BaNb2O6 (Pmma) by r2SCAN meta-GGA => lattice parameter a 10.51 angstrom, cell length b 3.923 angstrom, c 6.159 angstrom, density ρ 5.484 g/cc, mean nearest-neighbor separation 2.053 angstrom, d_min(Ba–first shell) 2.796 angstrom; vs experiment: BaNb2O6 (phase not stated): density = 5.44 g/cm³
Y₅N (No. 166) by r2SCAN meta-GGA => lattice parameter a 3.538 angstrom, c 44.75 angstrom, density ρ 4.710 g/cc, mean nearest-neighbor separation 2.988 angstrom, d_min(Y–first shell) 2.439 angstrom, d_max from Y to its first coordination shell 3.778 angstrom
AgCu₃Ni₆Ca₂ (No. 44), -1.5% uniaxial strain along [001] by r2SCAN meta-GGA => lattice parameter a 4.983 angstrom, cell length b 8.118 angstrom, c 8.460 angstrom, density ρ 7.093 g/cc, mean nearest-neighbor separation 2.493 angstrom, d_min(Ca–first shell) 2.793 angstrom
ZnAs₂F₁₂ (No. 2), at 1.5 GPa by r²SCAN+D3(BJ) => lattice parameter a 4.740 angstrom, cell length b 5.161 angstrom, c 8.175 angstrom, density ρ 4.347 g/cc, mean nearest-neighbor separation 1.761 angstrom, d_min(F–first shell) 1.690 angstrom
RhIrMn₃Te₈ (No. 8), at 4 GPa by DFT (PBEsol) => lattice parameter a 12.07 angstrom, cell length b 7.409 angstrom, c 6.313 angstrom, density ρ 8.986 g/cc, mean nearest-neighbor separation 2.594 angstrom, average first-shell bond length around the Te site 2.641 angstrom
NiCo₂ (No. 62) by r2SCAN meta-GGA => lattice parameter a 4.911 angstrom, cell length b 3.531 angstrom, c 7.364 angstrom, density ρ 9.183 g/cc, mean nearest-neighbor separation 2.442 angstrom
WSeTe (P-1), C2/m order by r²SCAN+D3(BJ) => lattice parameter a 3.359 angstrom, cell length b 6.235 angstrom, c 7.669 angstrom, density ρ 9.096 g/cc, mean nearest-neighbor separation 2.615 angstrom
ZnCdSeTe (No. 9) by DFT (PBEsol) => lattice parameter a 8.611 angstrom, cell length b 8.612 angstrom, c 7.358 angstrom, density ρ 5.723 g/cc, mean nearest-neighbor separation 2.546 angstrom, lattice parameter β (conventional cell) 125.2 °
Pd2GeO6 (C2/m) by r²SCAN+D3(BJ) => lattice parameter a 12.26 angstrom, cell length b 2.978 angstrom, c 5.580 angstrom, density ρ 6.260 g/cc, mean nearest-neighbor separation 1.955 angstrom, lattice parameter β (conventional cell) 96.69 °
ZnAuNi₂ (No. 123), at 5 GPa by DFT (PBEsol) => lattice parameter a 3.726 angstrom, c 3.554 angstrom, density ρ 12.78 g/cc, mean nearest-neighbor separation 2.575 angstrom, d_min(Ni–first shell) 2.575 angstrom, d_max from Ni to its first coordination shell 2.635 angstrom
1T-palladium diselenide, +2.4% uniaxial strain along [0001] by r2SCAN meta-GGA => lattice parameter a 3.745 angstrom, c 5.153 angstrom, density ρ 7.016 g/cc, mean nearest-neighbor separation 2.525 angstrom, d_min(Se–first shell) 2.525 angstrom, d_max from Se to its first coordination shell 2.525 angstrom; vs experiment: unstrained PdSe2 (distorted pyrite-type orthorhombic, Pbca): density = 6.77 g/cm³
Sn₂Ni₃CoY₄ (No. 8) by r2SCAN meta-GGA => lattice parameter a 7.713 angstrom, cell length b 7.551 angstrom, c 7.181 angstrom, density ρ 6.826 g/cc, mean nearest-neighbor separation 2.624 angstrom, lattice parameter β (conventional cell) 105.6 °
C₆H₈N₂O₂ (No. 14), -1% biaxial strain in the (010) plane by HSE06+D3 => lattice parameter a 4.050 angstrom, cell length b 8.901 angstrom, c 8.697 angstrom, density ρ 1.523 g/cc, mean nearest-neighbor separation 1.161 angstrom, d_min(O–first shell) 1.286 angstrom; vs experiment: C6H8N2O2 (P21/c): a = 3.997, b = 8.918, c = 8.925 Å (single crystal, 173 K, single-crystal X-ray diffraction, on the paper's own axes)
Pd₃RuGe₄ (No. 6) by r2SCAN meta-GGA => lattice parameter a 5.803 angstrom, cell length b 3.346 angstrom, c 6.467 angstrom, density ρ 9.399 g/cc, mean nearest-neighbor separation 2.480 angstrom, lattice parameter β (conventional cell) 90.05 °
Cu₃Pd₅ (No. 123) by r2SCAN meta-GGA => lattice parameter a 2.742 angstrom, c 14.56 angstrom, density ρ 10.96 g/cc, mean nearest-neighbor separation 2.615 angstrom, shortest Pd nearest-neighbor distance 2.614 angstrom
Zr8Co2N (C2/m), +1.2% uniaxial strain along [010] by r2SCAN meta-GGA => lattice parameter a 16.00 angstrom, cell length b 3.333 angstrom, c 7.862 angstrom, density ρ 6.854 g/cc, mean nearest-neighbor separation 2.449 angstrom, d_min(Zr–first shell) 2.250 angstrom
BiAs₂InSe₂Te₄ (No. 6), +1.5% biaxial strain in the (001) plane by r²SCAN+rVV10 => lattice parameter a 7.450 angstrom, cell length b 4.155 angstrom, c 19.44 angstrom, density ρ 6.389 g/cc, mean nearest-neighbor separation 2.785 angstrom, d_min(Bi–first shell) 2.939 angstrom
Al₅IrTa₂ (No. 12), +3.6% uniaxial strain along [010] by r2SCAN meta-GGA => lattice parameter a 9.683 angstrom, cell length b 5.813 angstrom, c 5.507 angstrom, density ρ 8.930 g/cc, mean nearest-neighbor separation 2.754 angstrom, d_min(Al–first shell) 2.754 angstrom
hafnium monosulfide (HfS) (No. 109) by r2SCAN meta-GGA => lattice parameter a 3.392 angstrom, c 11.83 angstrom, density ρ 10.28 g/cc, mean nearest-neighbor separation 2.593 angstrom
TlAgRb₂F₆ (No. 12) by HSE06 hybrid DFT => lattice parameter a 11.10 angstrom, cell length b 6.370 angstrom, c 6.507 angstrom, density ρ 5.288 g/cc, mean nearest-neighbor separation 2.329 angstrom, lattice parameter β (conventional cell) 125.4 °
W₃MoTe₈ (No. 44), -2% biaxial strain in the (010) plane by r²SCAN+rVV10 => lattice parameter a 3.475 angstrom, cell length b 28.75 angstrom, c 6.019 angstrom, density ρ 9.211 g/cc, mean nearest-neighbor separation 2.713 angstrom, d_min(W–first shell) 2.712 angstrom
ScGe₃O₆H₃ (No. 160), at 6 GPa by r2SCAN meta-GGA => lattice parameter a 10.98 angstrom, c 4.460 angstrom, density ρ 3.871 g/cc, mean nearest-neighbor separation 1.402 angstrom, d_min(Sc–first shell) 2.006 angstrom, d_max from Sc to its first coordination shell 2.193 angstrom
TiMo3Se6Te2 (Imm2), +2.25% biaxial strain in the (010) plane by r²SCAN+D3(BJ) => lattice parameter a 3.468 angstrom, cell length b 25.93 angstrom, c 6.051 angstrom, density ρ 6.500 g/cc, mean nearest-neighbor separation 2.579 angstrom, d_min(Ti–first shell) 2.557 angstrom
FeLa₃Mg (No. 221) by r2SCAN meta-GGA => lattice parameter a 5.336 angstrom, density ρ 5.432 g/cc, mean nearest-neighbor separation 2.889 angstrom
Cr3S4 (R-3), at 2 GPa by r2SCAN meta-GGA => lattice parameter a 8.698 angstrom, c 10.08 angstrom, density ρ 4.286 g/cc, mean nearest-neighbor separation 2.263 angstrom, d_min(Cr–first shell) 2.261 angstrom, d_max from Cr to its first coordination shell 2.940 angstrom; vs experiment: Cr3S4 (brezinaite, C2/m) at ambient pressure: density = 4.11 g/cm³
AuUCsTe₃ (No. 63), +2.4% biaxial strain in the (010) plane by DFT (PBEsol) => lattice parameter a 4.423 angstrom, cell length b 16.49 angstrom, c 11.41 angstrom, density ρ 7.590 g/cc, mean nearest-neighbor separation 2.967 angstrom, d_min(Au–first shell) 2.732 angstrom
tetragonal calcium titanium oxide perovskite, -0.75% uniaxial strain along [001] by HSE06 hybrid DFT => lattice parameter a 5.374 angstrom, c 7.696 angstrom, density ρ 4.062 g/cc, mean nearest-neighbor separation 2.034 angstrom, d_min(O–first shell) 1.924 angstrom, d_max from O to its first coordination shell 1.945 angstrom; vs experiment: unstrained CaTiO3 (I4/mcm): a = 5.498, c = 7.783 Å (298 K, diffraction); unstrained CaTiO3 (Pnma): density = 3.98 g/cm³ (298 K)
MnGeF₄ (No. 15) by DFT (PBEsol) => lattice parameter a 7.183 angstrom, cell length b 11.05 angstrom, c 5.280 angstrom, density ρ 4.243 g/cc, mean nearest-neighbor separation 2.105 angstrom, lattice parameter β (conventional cell) 130.5 °
TiSi₂O₆ (No. 5) by r2SCAN meta-GGA => lattice parameter a 9.318 angstrom, cell length b 4.913 angstrom, c 5.636 angstrom, density ρ 2.575 g/cc, mean nearest-neighbor separation 1.640 angstrom, lattice parameter β (conventional cell) 91.03 °
rhombohedral lithium nickelate, at 4 GPa by r2SCAN meta-GGA => lattice parameter a 2.837 angstrom, c 13.89 angstrom, density ρ 5.025 g/cc, mean nearest-neighbor separation 1.976 angstrom, d_min(O–first shell) 1.944 angstrom, d_max from O to its first coordination shell 2.071 angstrom; vs experiment: LiNiO2 (R-3m) at ambient pressure: density = 4.78 g/cm³; LiNiO2 (rhombohedral, R-3m) at ambient pressure: a = 2.88, c = 14.2 Å (hexagonal axes)
CuP₂CrSe₆ (No. 5) by r²SCAN+rVV10 => lattice parameter a 6.207 angstrom, cell length b 10.75 angstrom, c 6.950 angstrom, density ρ 4.872 g/cc, mean nearest-neighbor separation 2.279 angstrom, lattice parameter β (conventional cell) 106.9 °; vs experiment: a = 6.221, b = 10.77, c = 6.935 Å (diffraction, on the paper's own axes)
HfNbPtS6 (P3m1), -4.5% biaxial strain in the (0001) plane by r²SCAN+D3(BJ) => lattice parameter a 3.355 angstrom, c 17.49 angstrom, density ρ 6.415 g/cc, mean nearest-neighbor separation 2.434 angstrom, d_min(Nb–first shell) 2.468 angstrom, d_max from Nb to its first coordination shell 2.468 angstrom